{"formula": "ZnPo", "sg": "F-43m", "xc": "B3LYP", "volume [A^3/atom]": 33.8, "experimental value": "volume 31.39 Å³/atom (diffraction)"}
{"formula": "beta-zinc pyrovanadate (021) surface", "sg": "C2/m, No. 12", "xc": "r²SCAN", "surface formation energy [J m-2]": 0.55}
{"formula": "CuSe2", "sg": "I-42m", "case": "no spin", "xc": "r²SCAN+rVV10", "formation energy [eV atom⁻¹]": -0.01, "experimental value": "CuSe2 (Pnnm): formation enthalpy -39.31 kJ/mol (powder, 298.15 K, EMF)"}
{"formula": "DyBiTe3", "sg": "R3m, No. 160", "xc": "r²SCAN+rVV10", "K0 [GPa]": 30}
{"formula": "Zn2SiSe4 (211) surface", "sg": "I-42m, No. 121", "xc": "r²SCAN", "surface formation energy [J m-2]": 0.44}
{"formula": "AlTaO4 (aluminum tantalate)", "sg": "C2/m, No. 12", "xc": "derived from HSE06, and from the study of self-trapping (r²SCAN, with the carrier's self-interaction removed), with any spin-orbit correction", "calculated separation of the self-trapped hole level from the CBM (any SOC correction included in the gap) [eV]": 3.68}
{"formula": "SrYCuS3", "sg": "Cmcm, No. 63", "xc": "HSE", "magnetic moment per atom [Bohr magnetons per atom]": 0.00}
{"formula": "beta-platinum dioxide", "sg": "Pnnm, No. 58", "xc": "r²SCAN", "mass per unit volume [g cm⁻³]": 11.73, "E_coh [eV atom⁻¹]": 4.41, "experimental value": "PtO2 (P-3m1): density 10.2 g/cm³"}
{"formula": "LaY31Ag32", "sg": "Im-3m, No. 229", "xc": "r²SCAN", "magnetic moment per atom [Bohr magnetons per atom]": 0.00}
{"formula": "BiMg2O4", "sg": "Fd-3m, No. 227", "xc": "r²SCAN", "G [GPa]": 44, "modulus of elasticity [GPa]": 119}
{"formula": "Ti3VMo (21-1) surface", "sg": "C2/m, No. 12", "xc": "r²SCAN", "work function Φ [eV]": 3.41}
{"formula": "bixbyite In2O3", "sg": "Ia-3", "case": "gap: HSE06, wavelength: 589, thickness: 500", "xc": "r²SCAN with independent particles and HSE06's gap, where absorption reaches 1 per μm", "remark": "0.76 eV above the gap", "threshold energy hν for an absorption coefficient of 1 per micron [eV]": 3.35}
{"formula": "Pb3Ti2O7", "sg": "I4/mmm", "xc": "vdW-DF-cx", "calculated energy gap [eV]": 1.49}
{"formula": "LiBeAs", "sg": "P4/nmm, No. 129", "xc": "r²SCAN+rVV10", "formation energy [eV atom⁻¹]": -0.58}
{"formula": "Sr2Mg(AsO4)2", "sg": "P21/c, No. 14", "xc": "r²SCAN", "volume [A^3/atom]": 14.4}
{"formula": "ordered Hg0.2Cd0.8Te", "sg": "R3m, No. 160", "case": "neutral Te vacancy (VTe)", "xc": "r²SCAN+rVV10", "net magnetic moment of the vacancy supercell relative to the pristine supercell [μ_B]": 0.00}
{"formula": "Ta4AlC3 MAX phase (10-10) surface", "xc": "BEEF-vdW, on RPBE's structures", "energy of adsorption Ead of oxygen at the BEEF-vdW level [eV]": -2.17}
{"formula": "NbBrCl4", "sg": "P-1", "xc": "HSE", "calculated smallest direct gap [eV]": 2.96}
{"formula": "YAu", "sg": "Cmcm, No. 63", "xc": "r²SCAN", "calculated energy gap [eV]": 0.00}
{"formula": "Li2PtIn", "sg": "F-43m, No. 216", "xc": "r²SCAN", "magnetic moment per atom [Bohr magnetons per atom]": 0.00}
{"formula": "Nb2O3 (niobium(III) oxide)", "sg": "C2/c, No. 15", "xc": "r²SCAN", "volume [A^3/atom]": 11.3}
{"formula": "PdAg3 (112) surface", "sg": "I4/mmm, No. 139", "xc": "r²SCAN", "surface formation energy [J m-2]": 1.04}
{"formula": "BaDyFe4O7", "sg": "P1, No. 1", "case": "interstitial C (C_i)", "xc": "r²SCAN+U", "remark": "4f moments left out", "C binding energy (one added atom) [eV]": -3.08, "volume occupied by a single inserted C atom [Å3]": 20.8, "net cell magnetic moment change ΔM for one added C atom [μ_B]": -2}
{"formula": "Zr2ON2", "sg": "C2/m, No. 12", "xc": "HSE", "calculated smallest direct gap [eV]": 3.14, "calculated band gap with SOC [eV]": 2.88}
{"formula": "CdInSbTe", "sg": "R3m", "xc": "r²SCAN", "r2SCAN high-frequency relative permittivity": 10.96}
{"formula": "NdPa2O6", "sg": "Immm, No. 71", "xc": "HSE", "remark": "4f moments left out", "maximum atomic magnetic moment μ_max [μ_B]": 0.75, "volume magnetization μ0M [T]": 0.00, "energy gain of the FM state over the most stable alternative spin configuration [meV per magnetic atom]": -35}
{"formula": "ordered W0.75Mo0.25Se2", "sg": "P-6m2, No. 187", "case": "neutral Se vacancy (VSe)", "xc": "r²SCAN+rVV10", "net magnetic moment of the vacancy supercell relative to the pristine supercell [μ_B]": 0.00}
{"formula": "ZnHfN2", "sg": "P3m1", "xc": "r²SCANh", "formation energy [eV atom⁻¹]": -1.20}
{"formula": "ordered AgIn0.5Al0.5O2", "sg": "P-3m1, No. 164", "xc": "DD-RSH-CAM with spin-orbit coupling", "calculated energy gap [eV]": 2.75}
{"formula": "cupromolybdite (Cu3Mo2O9)", "case": "(103) surface", "xc": "r²SCAN", "surface formation energy [J m-2]": 0.38}
{"formula": "SiSe (silicon monoselenide)", "sg": "Pnma, No. 62", "case": "element: Se, face: (1 0 0)", "xc": "r²SCAN+rVV10", "Se vacancy formation energy E_vac at the surface [eV]": 1.90}
{"formula": "Bi2SnTe4", "sg": "R-3m", "xc": "r²SCAN+rVV10", "exfoliation energy per unit area [meV/Å²]": 18.9, "exfoliation energy excluding the vdW contribution [meV/Å²]": 4.35}